First-principles data

According to HSE06@PBE, Ca2YInSe5 [Cmc21] has a computed direct band gap of 2.253 eV.
According to HSE06@PBE, BaSrMgTeO6 [No. 216] has a computed direct band gap of 4.034 eV.
At the HSE06@PBE level, SrTaNO2 [No. 26] shows a computed direct band gap of 2.434 eV. Experimentally, SrTaNO2 (perovskite, I4/mcm) has an optical gap of 2.1 eV (powder, 298 K, diffuse reflectance onset).
According to HSE06@PBE, tantala [No. 65] has a computed direct band gap of 4.558 eV. Experiment gives Ta2O5 (Amm2) a band gap of 4.0 eV (powder, diffuse reflectance).
At the HSEsol level, a two-dimensional (2D) nanosheet of boron nitride (+2.25% biaxial strain in its plane) shows a computed direct band gap of 5.879 eV.
At the HSE06@PBE level, InGaAl2N4 [No. 6] (+2% biaxial strain in the (001) plane) shows a computed direct band gap of 2.622 eV.
At the r²SCAN+rVV10 level, CdGeO2 [No. 129] shows a computed direct band gap of 1.925 eV.
At the GW (G0W0@PBE) level, MgZnO2 [No. 156] (-1.6% uniaxial strain along [0001]) shows a computed direct band gap of 3.450 eV. Experiment gives MgZnO2 (alloy, P63mc) a band gap of 4.5 eV (film).